## HgSiSe in P3m1
GGA-PBEsol results
unit-cell edge length a: 3.681 angstrom
unit-cell edge length c: 5.507 angstrom
density: 7.907 g/cm^3
avg. NN distance r<sub>NN</sub>: 2.632 angstrom
smallest first-neighbour distance of selenium: 2.545 angstrom
distance from selenium to the furthest atom in its first coordination sphere: 2.545 angstrom

## Mn2Ni4PtPd in Pmmm, +1.5% biaxial strain in the (001) plane
r²SCAN results
unit-cell edge length a: 3.728 angstrom
b lattice parameter: 3.751 angstrom
unit-cell edge length c: 7.257 angstrom
density: 10.57 g/cm^3
avg. NN distance r<sub>NN</sub>: 2.600 angstrom
smallest first-neighbour distance of palladium: 2.601 angstrom

## SrHfN2O8 in P-3
HSE results
unit-cell edge length a: 4.634 angstrom
unit-cell edge length c: 7.487 angstrom
density: 5.034 g/cm^3
avg. NN distance r<sub>NN</sub>: 1.527 angstrom

## monoclinic Au<sub>3</sub>In<sub>3</sub>S<sub>3</sub>Te<sub>2</sub>Se in No. 8
GGA-PBEsol results
unit-cell edge length a: 7.503 angstrom
b lattice parameter: 12.98 angstrom
unit-cell edge length c: 7.231 angstrom
density: 6.836 g/cm^3
avg. NN distance r<sub>NN</sub>: 2.560 angstrom
conventional unit-cell parameter β: 109.5 degrees

## MgIn2SiN4 in I-42m, +1.6% biaxial strain in the (001) plane
HSE results
unit-cell edge length a: 4.858 angstrom
unit-cell edge length c: 8.810 angstrom
density: 5.400 g/cm^3
avg. NN distance r<sub>NN</sub>: 1.909 angstrom
smallest first-neighbour distance of silicon: 1.766 angstrom
distance from silicon to the furthest atom in its first coordination sphere: 1.766 angstrom

## monoclinic C<sub>4</sub>H<sub>7</sub>BrClNS<sub>2</sub> in No. 9, under an applied pressure of 1 GPa
HSE06+D3 results
unit-cell edge length a: 14.57 angstrom
b lattice parameter: 5.547 angstrom
unit-cell edge length c: 11.84 angstrom
density: 2.085 g/cm^3
avg. NN distance r<sub>NN</sub>: 1.359 angstrom
smallest first-neighbour distance of hydrogen: 1.085 angstrom

## Kr in Fm-3m, +3% biaxial strain in the (111) plane
HSE06+D3 results
unit-cell edge length a: 6.113 angstrom
density: 2.439 g/cm^3
avg. NN distance r<sub>NN</sub>: 4.264 angstrom
smallest first-neighbour distance of krypton: 4.264 angstrom
distance from krypton to the furthest atom in its first coordination sphere: 4.380 angstrom
measured: unstrained Kr (fcc, Fm-3m): a = 5.721 Å (58 K); unstrained Kr (solid, Fm-3m): density 2823 kg/m³ (solid at melting point)

## orthorhombic SrPdPt<sub>2</sub>O<sub>6</sub> in No. 65
r²SCAN results
unit-cell edge length a: 7.365 angstrom
b lattice parameter: 10.42 angstrom
unit-cell edge length c: 3.230 angstrom
density: 9.115 g/cm^3
avg. NN distance r<sub>NN</sub>: 2.058 angstrom

## Ge3SSe3Te2 in P3m1, -3.6% biaxial strain in the (0001) plane
r2SCAN+D3(BJ) results
unit-cell edge length a: 3.481 angstrom
unit-cell edge length c: 19.70 angstrom
density: 5.960 g/cm^3
avg. NN distance r<sub>NN</sub>: 2.583 angstrom
smallest first-neighbour distance of germanium: 2.435 angstrom
distance from germanium to the furthest atom in its first coordination sphere: 2.518 angstrom

## rhombohedral MnCo<sub>4</sub>Te<sub>6</sub> in No. 148, -2% isotropic strain within the (0001) plane
GGA-PBEsol results
remark: not the ground state
unit-cell edge length a: 6.572 angstrom
unit-cell edge length c: 16.12 angstrom
density: 8.726 g/cm^3
avg. NN distance r<sub>NN</sub>: 2.537 angstrom
smallest first-neighbour distance of tellurium: 2.522 angstrom
distance from tellurium to the furthest atom in its first coordination sphere: 2.629 angstrom

## trigonal Rb<sub>3</sub>Cs<sub>3</sub>Cd<sub>6</sub>AsP<sub>5</sub> in No. 157, ε_[1-100] = -0.75%, uniaxial
HSE results
unit-cell edge length a: 7.680 angstrom
unit-cell edge length c: 11.23 angstrom
density: 4.493 g/cm^3
avg. NN distance r<sub>NN</sub>: 2.961 angstrom
smallest first-neighbour distance of cesium: 3.847 angstrom
distance from cesium to the furthest atom in its first coordination sphere: 3.925 angstrom

## monoclinic Pd<sub>3</sub>Au<sub>2</sub>Ga<sub>2</sub> in No. 12, ε_[001] = -1%, uniaxial
r²SCAN results
remark: doubtful: the cells may differ in a second way, such as a distortion that only some of them made, so their differences needn't come from the stated change
unit-cell edge length a: 8.202 angstrom
b lattice parameter: 4.008 angstrom
density: 12.55 g/cm^3
avg. NN distance r<sub>NN</sub>: 2.571 angstrom
smallest first-neighbour distance of palladium: 2.495 angstrom
distance from palladium to the furthest atom in its first coordination sphere: 3.360 angstrom

## tetragonal YLu<sub>5</sub>Ru<sub>4</sub>Ni<sub>2</sub> in No. 139, under an applied pressure of 3 GPa
r²SCAN results
unit-cell edge length a: 4.683 angstrom
unit-cell edge length c: 19.46 angstrom
density: 11.56 g/cm^3
avg. NN distance r<sub>NN</sub>: 2.825 angstrom
smallest first-neighbour distance of lutetium: 2.801 angstrom
distance from lutetium to the furthest atom in its first coordination sphere: 3.311 angstrom

## tetragonal NiAl<sub>4</sub> in No. 87, +2.4% isotropic strain within the (001) plane
r²SCAN results
unit-cell edge length a: 6.246 angstrom
unit-cell edge length c: 3.739 angstrom
density: 3.793 g/cm^3
avg. NN distance r<sub>NN</sub>: 2.685 angstrom
smallest first-neighbour distance of aluminum: 2.683 angstrom
distance from aluminum to the furthest atom in its first coordination sphere: 2.886 angstrom

## C6H9BrN2S2 in C2/c
HSE06+D3 results
unit-cell edge length a: 21.11 angstrom
b lattice parameter: 7.759 angstrom
unit-cell edge length c: 11.35 angstrom
density: 1.812 g/cm^3
avg. NN distance r<sub>NN</sub>: 1.265 angstrom
conventional unit-cell parameter β: 93.25 degrees
measured: a = 21.244, b = 7.807, c = 11.406 Å (single crystal, 291 K, single-crystal X-ray diffraction, on the paper's own axes)

## SnPb4Se5 in R-3m, +2.4% uniaxial strain along [1-100]
r²SCAN results
unit-cell edge length a: 4.420 angstrom
unit-cell edge length c: 52.75 angstrom
density: 7.603 g/cm^3
avg. NN distance r<sub>NN</sub>: 3.070 angstrom
smallest first-neighbour distance of tin: 3.031 angstrom
distance from tin to the furthest atom in its first coordination sphere: 3.057 angstrom